{"compound": "Na2CaCeF8", "space_group": "I-4m2", "method": "r²SCAN + spin-orbit coupling", "r²SCAN bandgap including SOC [eV]": 2.85}
{"compound": "RbLiHgTe2", "space_group": "I-4m2", "method": "r²SCAN + spin-orbit coupling", "r²SCAN bandgap including SOC [eV]": 0.86}
{"compound": "SrGe2As2", "space_group": "P42mc", "method": "r²SCAN + spin-orbit coupling", "r²SCAN bandgap including SOC [eV]": 0.25}
{"compound": "AgInHfTe3", "space_group": "P21/m", "method": "r²SCAN + spin-orbit coupling", "r²SCAN bandgap including SOC [eV]": 0.20}
{"compound": "NaBa3TaO6", "space_group": "R-3c", "method": "r²SCAN + spin-orbit coupling", "r²SCAN bandgap including SOC [eV]": 3.90}
{"compound": "wurtzite ZnTe", "space_group": "P63mc", "method": "r²SCAN + spin-orbit coupling", "r²SCAN bandgap including SOC [eV]": 1.63, "measured": "ZnTe (P63mc): band gap = 2.3 eV (nanostructure, micro-photoluminescence of single nanowires at room temperature)"}
{"compound": "Cs2PbZn2Se4", "space_group": "C2/m", "method": "r²SCAN + spin-orbit coupling", "r²SCAN bandgap including SOC [eV]": 1.49}
{"compound": "BaCaGe", "space_group": "P4/nmm", "method": "r²SCAN + spin-orbit coupling", "r²SCAN bandgap including SOC [eV]": 0.18}
{"compound": "Bi(TeO3)F", "space_group": "P21/m", "method": "r²SCAN + spin-orbit coupling", "r²SCAN bandgap including SOC [eV]": 3.30}
{"compound": "Ca2ZnAs2", "space_group": "Cmc21", "method": "r²SCAN + spin-orbit coupling", "r²SCAN bandgap including SOC [eV]": 1.18}
{"compound": "CsBa(BH4)3", "space_group": "P21212", "method": "r²SCAN + spin-orbit coupling", "r²SCAN bandgap including SOC [eV]": 6.49}
{"compound": "zinc orthophosphate (Zn3(PO4)2)", "space_group": "P21/c", "method": "r²SCAN + spin-orbit coupling", "r²SCAN bandgap including SOC [eV]": 3.78}